Simulation summary

Compound  Space group  Method  Real part of the refractive index  Linear birefringence  experiment
double perovskite Ba2YSbO6  Fm-3m  r²SCAN, of the electrons alone, at long wavelengths  1.990  0.000  -
GeN2Se2Th2  R-3m  r²SCAN, of the electrons alone, at long wavelengths  3.173  0.074  -
KMg2Zn2P3  R-3m  r²SCAN, of the electrons alone, at long wavelengths  2.913  0.524  -
matlockite-type barium bromide fluoride  P4/nmm  r²SCAN, of the electrons alone, at long wavelengths  1.750  0.021  refractive index = 1.738 (powder, at 589 nm, in the basal plane, grain immersion in white light)